Calculated properties

According to HSE06, a substitutional Te impurity at the Se site (site 2 of 3) in SrPSe3 in P2_1/c (1 in 24) has a calculated widest DOS gap near the Fermi level E_F of 3.143 eV and a calculated energy gap between occupied and unoccupied states of 3.143 eV. At the HSE06 level, a neutral vacancy on the Al sublattice in In3Al2N5 in Imm2 (30-atom cell) shows a calculated widest DOS gap near the Fermi level E_F of 0.500 eV, a calculated energy gap between occupied and unoccupied states of 0.500 eV, a cell spin magnetic moment of 3 Bohr magnetons and a maximum spin magnetic moment on a single atom of 0.702 Bohr magnetons. In experiments on Al0.40In0.60N (alloy, P63mc), the optical gap is 2.3 eV (film, 298 K, apparent gap, high residual carrier concentration, optical transmittance). According to HSE06, a neutral vacancy on the Hf sublattice in hafnium(IV) sulfide (HfS2) in Fd-3m (24-atom cell) (remark: doubtful: the cell, or its vacuum, may be too small for this result) has a calculated widest DOS gap near the Fermi level E_F of 1.842 eV and a calculated energy gap between occupied and unoccupied states of 1.842 eV. Measurements on undoped HfS2 (P-3m1) find a band gap of 2.02 eV (300 K, transmittance and thermoreflectance). According to HSE06, Cl substituting for I in Sr2H2BrI in P4mm (1 in 8) has a calculated widest DOS gap near the Fermi level E_F of 4.692 eV and a calculated energy gap between occupied and unoccupied states of 4.692 eV.